crystal & symmetry & theory & remark & result & experiment \\
\hline
Si2BP & I-42d, No. 122 & r2SCAN & - & BTE-calculated LTC along the a axis at 300 K using r2SCAN 161.36 W m⁻¹ K⁻¹; κph(300 K) parallel to b from the Peierls–Boltzmann equation at the r²SCAN level 161.36 W m⁻¹ K⁻¹; c-axis lattice thermal conductivity at 300 K from the Boltzmann transport equation with r2SCAN 164.96 W m⁻¹ K⁻¹; Λ50 at 300 K (phonon BTE, r2SCAN) 462.3 nm; κL (avg., isotopically pure, 300 K, r2SCAN-BTE) 173.27 W m⁻¹ K⁻¹; four-phonon contribution to the total scattering rate of heat-carrying phonons at 300 K (BTE, r2SCAN) 4.0 % & - \\
LiNbO3-type zinc tin trioxide & - & r2SCAN & - & BTE-calculated LTC along the a axis at 300 K using r2SCAN 7.70 W m⁻¹ K⁻¹; κph(300 K) parallel to b from the Peierls–Boltzmann equation at the r²SCAN level 7.70 W m⁻¹ K⁻¹; c-axis lattice thermal conductivity at 300 K from the Boltzmann transport equation with r2SCAN 8.80 W m⁻¹ K⁻¹; Λ50 at 300 K (phonon BTE, r2SCAN) 63.0 nm; κL (avg., isotopically pure, 300 K, r2SCAN-BTE) 8.16 W m⁻¹ K⁻¹; four-phonon contribution to the total scattering rate of heat-carrying phonons at 300 K (BTE, r2SCAN) 12.0 % & - \\
CaSn2O3 & Pnma, No. 62 & r2SCAN+rVV10 & - & BTE-calculated LTC along the a axis at 300 K using r2SCAN 10.26 W m⁻¹ K⁻¹; κph(300 K) parallel to b from the Peierls–Boltzmann equation at the r²SCAN level 2.47 W m⁻¹ K⁻¹; c-axis lattice thermal conductivity at 300 K from the Boltzmann transport equation with r2SCAN 5.49 W m⁻¹ K⁻¹; Λ50 at 300 K (phonon BTE, r2SCAN) 73.2 nm; four-phonon contribution to the total scattering rate of heat-carrying phonons at 300 K (BTE, r2SCAN) 7.0 %; lattice thermal conductivity along the most conductive direction at 300 K (dispersion-corrected r2SCAN) 10.3 W m⁻¹ K⁻¹ & - \\
antiperovskite lithium oxide bromide & - & r2SCAN & - & BTE-calculated LTC along the a axis at 300 K using r2SCAN 5.14 W m⁻¹ K⁻¹; κph(300 K) parallel to b from the Peierls–Boltzmann equation at the r²SCAN level 5.14 W m⁻¹ K⁻¹; c-axis lattice thermal conductivity at 300 K from the Boltzmann transport equation with r2SCAN 5.14 W m⁻¹ K⁻¹; Λ50 at 300 K (phonon BTE, r2SCAN) 19.4 nm; κL (avg., isotopically pure, 300 K, r2SCAN-BTE) 5.24 W m⁻¹ K⁻¹; four-phonon contribution to the total scattering rate of heat-carrying phonons at 300 K (BTE, r2SCAN) 15.0 % & - \\
LaCuTeS & P21/c & r2SCAN & - & BTE-calculated LTC along the a axis at 300 K using r2SCAN 1.50 W m⁻¹ K⁻¹; κph(300 K) parallel to b from the Peierls–Boltzmann equation at the r²SCAN level 2.23 W m⁻¹ K⁻¹; c-axis lattice thermal conductivity at 300 K from the Boltzmann transport equation with r2SCAN 1.56 W m⁻¹ K⁻¹; Λ50 at 300 K (phonon BTE, r2SCAN) 27.8 nm; κL (avg., isotopically pure, 300 K, r2SCAN-BTE) 1.77 W m⁻¹ K⁻¹; four-phonon contribution to the total scattering rate of heat-carrying phonons at 300 K (BTE, r2SCAN) 9.9 % & - \\
Ba2ZnP2 & Ibam, No. 72 & r2SCAN+rVV10 & - & BTE-calculated LTC along the a axis at 300 K using r2SCAN 2.20 W m⁻¹ K⁻¹; κph(300 K) parallel to b from the Peierls–Boltzmann equation at the r²SCAN level 1.73 W m⁻¹ K⁻¹; c-axis lattice thermal conductivity at 300 K from the Boltzmann transport equation with r2SCAN 2.64 W m⁻¹ K⁻¹; Λ50 at 300 K (phonon BTE, r2SCAN) 37.0 nm; κL (avg., isotopically pure, 300 K, r2SCAN-BTE) 2.20 W m⁻¹ K⁻¹; four-phonon contribution to the total scattering rate of heat-carrying phonons at 300 K (BTE, r2SCAN) 5.6 % & - \\
n = 2 Ruddlesden–Popper Sr3Ti2O7 & - & r2SCAN & - & BTE-calculated LTC along the a axis at 300 K using r2SCAN 5.83 W m⁻¹ K⁻¹; κph(300 K) parallel to b from the Peierls–Boltzmann equation at the r²SCAN level 5.83 W m⁻¹ K⁻¹; c-axis lattice thermal conductivity at 300 K from the Boltzmann transport equation with r2SCAN 3.02 W m⁻¹ K⁻¹; Λ50 at 300 K (phonon BTE, r2SCAN) 3.1 nm; κL (avg., isotopically pure, 300 K, r2SCAN-BTE) 4.91 W m⁻¹ K⁻¹; four-phonon contribution to the total scattering rate of heat-carrying phonons at 300 K (BTE, r2SCAN) 13.9 % & - \\
enargite-type copper(I) tetrathiophosphate & - & r2SCAN & - & BTE-calculated LTC along the a axis at 300 K using r2SCAN 4.36 W m⁻¹ K⁻¹; κph(300 K) parallel to b from the Peierls–Boltzmann equation at the r²SCAN level 4.22 W m⁻¹ K⁻¹; c-axis lattice thermal conductivity at 300 K from the Boltzmann transport equation with r2SCAN 6.00 W m⁻¹ K⁻¹; Λ50 at 300 K (phonon BTE, r2SCAN) 150.0 nm; κL (avg., isotopically pure, 300 K, r2SCAN-BTE) 4.88 W m⁻¹ K⁻¹; four-phonon contribution to the total scattering rate of heat-carrying phonons at 300 K (BTE, r2SCAN) 12.2 % & - \\
lithium samarium double molybdate & P2/c, No. 13 & r2SCAN & - & BTE-calculated LTC along the a axis at 300 K using r2SCAN 1.48 W m⁻¹ K⁻¹; κph(300 K) parallel to b from the Peierls–Boltzmann equation at the r²SCAN level 0.90 W m⁻¹ K⁻¹; c-axis lattice thermal conductivity at 300 K from the Boltzmann transport equation with r2SCAN 1.20 W m⁻¹ K⁻¹; Λ50 at 300 K (phonon BTE, r2SCAN) 1.8 nm; κL (avg., isotopically pure, 300 K, r2SCAN-BTE) 1.19 W m⁻¹ K⁻¹; four-phonon contribution to the total scattering rate of heat-carrying phonons at 300 K (BTE, r2SCAN) 17.8 % & - \\
HgCd4Te5 & R3m, No. 160 & r2SCAN & - & BTE-calculated LTC along the a axis at 300 K using r2SCAN 1.66 W m⁻¹ K⁻¹; κph(300 K) parallel to b from the Peierls–Boltzmann equation at the r²SCAN level 1.66 W m⁻¹ K⁻¹; c-axis lattice thermal conductivity at 300 K from the Boltzmann transport equation with r2SCAN 1.18 W m⁻¹ K⁻¹; Λ50 at 300 K (phonon BTE, r2SCAN) 32.8 nm; κL (avg., isotopically pure, 300 K, r2SCAN-BTE) 1.51 W m⁻¹ K⁻¹; four-phonon contribution to the total scattering rate of heat-carrying phonons at 300 K (BTE, r2SCAN) 34.9 % & - \\
In3GaP4 & P-43m, No. 215 & r2SCAN+rVV10 & - & BTE-calculated LTC along the a axis at 300 K using r2SCAN 47.47 W m⁻¹ K⁻¹; κph(300 K) parallel to b from the Peierls–Boltzmann equation at the r²SCAN level 47.47 W m⁻¹ K⁻¹; c-axis lattice thermal conductivity at 300 K from the Boltzmann transport equation with r2SCAN 47.47 W m⁻¹ K⁻¹; Λ50 at 300 K (phonon BTE, r2SCAN) 450.2 nm; κL (avg., isotopically pure, 300 K, r2SCAN-BTE) 48.22 W m⁻¹ K⁻¹; four-phonon contribution to the total scattering rate of heat-carrying phonons at 300 K (BTE, r2SCAN) 26.5 % & - \\
Li2BaSiTe4 & I-42m, No. 121 & r2SCAN & - & BTE-calculated LTC along the a axis at 300 K using r2SCAN 2.11 W m⁻¹ K⁻¹; κph(300 K) parallel to b from the Peierls–Boltzmann equation at the r²SCAN level 2.11 W m⁻¹ K⁻¹; c-axis lattice thermal conductivity at 300 K from the Boltzmann transport equation with r2SCAN 1.62 W m⁻¹ K⁻¹; Λ50 at 300 K (phonon BTE, r2SCAN) 21.0 nm; κL (avg., isotopically pure, 300 K, r2SCAN-BTE) 1.99 W m⁻¹ K⁻¹; four-phonon contribution to the total scattering rate of heat-carrying phonons at 300 K (BTE, r2SCAN) 11.4 % & - \\
Mg8ZnN6 & P6_3/mcm, No. 193 & r2SCAN & - & BTE-calculated LTC along the a axis at 300 K using r2SCAN 5.82 W m⁻¹ K⁻¹; κph(300 K) parallel to b from the Peierls–Boltzmann equation at the r²SCAN level 5.82 W m⁻¹ K⁻¹; c-axis lattice thermal conductivity at 300 K from the Boltzmann transport equation with r2SCAN 8.38 W m⁻¹ K⁻¹; Λ50 at 300 K (phonon BTE, r2SCAN) 39.5 nm; κL (avg., isotopically pure, 300 K, r2SCAN-BTE) 6.83 W m⁻¹ K⁻¹; four-phonon contribution to the total scattering rate of heat-carrying phonons at 300 K (BTE, r2SCAN) 5.1 % & - \\
C3A & I4/mmm, No. 139 & r2SCAN+rVV10 & - & BTE-calculated LTC along the a axis at 300 K using r2SCAN 9.18 W m⁻¹ K⁻¹; κph(300 K) parallel to b from the Peierls–Boltzmann equation at the r²SCAN level 9.18 W m⁻¹ K⁻¹; c-axis lattice thermal conductivity at 300 K from the Boltzmann transport equation with r2SCAN 5.08 W m⁻¹ K⁻¹; Λ50 at 300 K (phonon BTE, r2SCAN) 7.1 nm; κL (avg., isotopically pure, 300 K, r2SCAN-BTE) 7.84 W m⁻¹ K⁻¹; four-phonon contribution to the total scattering rate of heat-carrying phonons at 300 K (BTE, r2SCAN) 12.9 % & - \\
BiZnO3 & R3 & r2SCAN & - & BTE-calculated LTC along the a axis at 300 K using r2SCAN 2.04 W m⁻¹ K⁻¹; κph(300 K) parallel to b from the Peierls–Boltzmann equation at the r²SCAN level 2.04 W m⁻¹ K⁻¹; c-axis lattice thermal conductivity at 300 K from the Boltzmann transport equation with r2SCAN 1.90 W m⁻¹ K⁻¹; Λ50 at 300 K (phonon BTE, r2SCAN) 23.5 nm; κL (avg., isotopically pure, 300 K, r2SCAN-BTE) 1.99 W m⁻¹ K⁻¹; four-phonon contribution to the total scattering rate of heat-carrying phonons at 300 K (BTE, r2SCAN) 10.8 % & - \\
Hf2ZrN4 & Cmcm, No. 63 & r2SCAN & - & BTE-calculated LTC along the a axis at 300 K using r2SCAN 19.64 W m⁻¹ K⁻¹; κph(300 K) parallel to b from the Peierls–Boltzmann equation at the r²SCAN level 9.60 W m⁻¹ K⁻¹; c-axis lattice thermal conductivity at 300 K from the Boltzmann transport equation with r2SCAN 8.22 W m⁻¹ K⁻¹; Λ50 at 300 K (phonon BTE, r2SCAN) 18.3 nm; κL (avg., isotopically pure, 300 K, r2SCAN-BTE) 12.64 W m⁻¹ K⁻¹; four-phonon contribution to the total scattering rate of heat-carrying phonons at 300 K (BTE, r2SCAN) 10.8 % & - \\
AgTaWO6 & R3, No. 146 & r2SCAN & - & BTE-calculated LTC along the a axis at 300 K using r2SCAN 4.65 W m⁻¹ K⁻¹; κph(300 K) parallel to b from the Peierls–Boltzmann equation at the r²SCAN level 4.65 W m⁻¹ K⁻¹; c-axis lattice thermal conductivity at 300 K from the Boltzmann transport equation with r2SCAN 4.60 W m⁻¹ K⁻¹; Λ50 at 300 K (phonon BTE, r2SCAN) 5.6 nm; κL (avg., isotopically pure, 300 K, r2SCAN-BTE) 4.64 W m⁻¹ K⁻¹; four-phonon contribution to the total scattering rate of heat-carrying phonons at 300 K (BTE, r2SCAN) 10.5 % & - \\
LuBiO3 & R3c, No. 161 & r2SCAN & - & BTE-calculated LTC along the a axis at 300 K using r2SCAN 3.46 W m⁻¹ K⁻¹; κph(300 K) parallel to b from the Peierls–Boltzmann equation at the r²SCAN level 3.46 W m⁻¹ K⁻¹; c-axis lattice thermal conductivity at 300 K from the Boltzmann transport equation with r2SCAN 3.50 W m⁻¹ K⁻¹; Λ50 at 300 K (phonon BTE, r2SCAN) 34.6 nm; κL (avg., isotopically pure, 300 K, r2SCAN-BTE) 3.47 W m⁻¹ K⁻¹; four-phonon contribution to the total scattering rate of heat-carrying phonons at 300 K (BTE, r2SCAN) 13.2 % & - \\
β-lithium metagallate & - & r2SCAN & - & BTE-calculated LTC along the a axis at 300 K using r2SCAN 21.91 W m⁻¹ K⁻¹; κph(300 K) parallel to b from the Peierls–Boltzmann equation at the r²SCAN level 20.14 W m⁻¹ K⁻¹; c-axis lattice thermal conductivity at 300 K from the Boltzmann transport equation with r2SCAN 23.31 W m⁻¹ K⁻¹; Λ50 at 300 K (phonon BTE, r2SCAN) 125.1 nm; κL (avg., isotopically pure, 300 K, r2SCAN-BTE) 22.23 W m⁻¹ K⁻¹; four-phonon contribution to the total scattering rate of heat-carrying phonons at 300 K (BTE, r2SCAN) 3.7 % & thermal conductivity 17 W/(m K) (single crystal, 295 K, 3-omega) \\
gamma-elemental boron & - & r2SCAN & - & BTE-calculated LTC along the a axis at 300 K using r2SCAN 61.87 W m⁻¹ K⁻¹; κph(300 K) parallel to b from the Peierls–Boltzmann equation at the r²SCAN level 39.20 W m⁻¹ K⁻¹; c-axis lattice thermal conductivity at 300 K from the Boltzmann transport equation with r2SCAN 27.88 W m⁻¹ K⁻¹; Λ50 at 300 K (phonon BTE, r2SCAN) 166.8 nm; κL (avg., isotopically pure, 300 K, r2SCAN-BTE) 46.03 W m⁻¹ K⁻¹; four-phonon contribution to the total scattering rate of heat-carrying phonons at 300 K (BTE, r2SCAN) 8.8 % & B (rhombohedral, R-3m): thermal conductivity 27 W/(m K) (298 K); B (β, R-3m): thermal conductivity 27.6 W/(m K) (300 K) \\
KBaSb & P-62m, No. 189 & r2SCAN+rVV10 & - & BTE-calculated LTC along the a axis at 300 K using r2SCAN 0.80 W m⁻¹ K⁻¹; κph(300 K) parallel to b from the Peierls–Boltzmann equation at the r²SCAN level 0.80 W m⁻¹ K⁻¹; c-axis lattice thermal conductivity at 300 K from the Boltzmann transport equation with r2SCAN 0.95 W m⁻¹ K⁻¹; Λ50 at 300 K (phonon BTE, r2SCAN) 10.8 nm; κL (avg., isotopically pure, 300 K, r2SCAN-BTE) 0.86 W m⁻¹ K⁻¹; four-phonon contribution to the total scattering rate of heat-carrying phonons at 300 K (BTE, r2SCAN) 18.2 % & - \\
Na2ZnRhO4 & P2/m, No. 10 & r2SCAN & without scattering by electrons or spins & BTE-calculated LTC along the a axis at 300 K using r2SCAN 5.72 W m⁻¹ K⁻¹; κph(300 K) parallel to b from the Peierls–Boltzmann equation at the r²SCAN level 9.62 W m⁻¹ K⁻¹; c-axis lattice thermal conductivity at 300 K from the Boltzmann transport equation with r2SCAN 4.56 W m⁻¹ K⁻¹; κL (avg., isotopically pure, 300 K, r2SCAN-BTE) 6.63 W m⁻¹ K⁻¹; lattice thermal conductivity along the most conductive direction at 300 K (BTE, r2SCAN) 9.62 W m⁻¹ K⁻¹ & - \\
GeMoO4 & I4_1md, No. 109 & r2SCAN & without scattering by electrons or spins & BTE-calculated LTC along the a axis at 300 K using r2SCAN 18.44 W m⁻¹ K⁻¹; κph(300 K) parallel to b from the Peierls–Boltzmann equation at the r²SCAN level 18.44 W m⁻¹ K⁻¹; c-axis lattice thermal conductivity at 300 K from the Boltzmann transport equation with r2SCAN 31.35 W m⁻¹ K⁻¹; κL (avg., isotopically pure, 300 K, r2SCAN-BTE) 23.54 W m⁻¹ K⁻¹; lattice thermal conductivity along the most conductive direction at 300 K (BTE, r2SCAN) 31.35 W m⁻¹ K⁻¹ & - \\
SrCu2O2 & I4_1/amd, No. 141 & r2SCAN & - & BTE-calculated LTC along the a axis at 300 K using r2SCAN 2.43 W m⁻¹ K⁻¹; κph(300 K) parallel to b from the Peierls–Boltzmann equation at the r²SCAN level 2.43 W m⁻¹ K⁻¹; c-axis lattice thermal conductivity at 300 K from the Boltzmann transport equation with r2SCAN 2.65 W m⁻¹ K⁻¹; Λ50 at 300 K (phonon BTE, r2SCAN) 8.9 nm; κL (avg., isotopically pure, 300 K, r2SCAN-BTE) 2.51 W m⁻¹ K⁻¹; four-phonon contribution to the total scattering rate of heat-carrying phonons at 300 K (BTE, r2SCAN) 20.6 % & - \\